In the lab, NiAl (Pm-3m) shows a shear modulus of 70 GPa (single crystal, aggregate average of measured single-crystal constants), a Young's modulus of 184 GPa (single crystal, aggregate average of measured single-crystal constants) and a Poisson's ratio of 0.307. GGA-PBEsol gives B2 NiAl in No. 221 a mean density of states in a window of roughly ±0.2 eV centred on EF of 0.418 states/eV per atom, a mean Fermi velocity ⟨vF⟩ of 7.292 10⁵ m/s, a GH of 77.90 GPa, a VRH-averaged elastic modulus E of 203.4 GPa, an energy relative to the CuPt-type phase of -256.3 meV atom⁻¹ and a Poisson's ratio νH in the Hill approximation of 0.305.
Stillinger-Weber (force field) predicts that orthorhombic Zn₂CdTe₃ in No. 36 has a lowest zone-centre optic mode frequency (negative when imaginary) of 57.09 cm^-1.
MACE-MPA-0 (machine-learned potential) gives orthorhombic Sc₅AsTe₄ in No. 71 a B0 of 63 GPa.
MACE-MPA-0 (machine-learned potential) predicts that LaGdGeN2O2 in P3m1 has a formation energy from the elements of -1.84 eV atom⁻¹.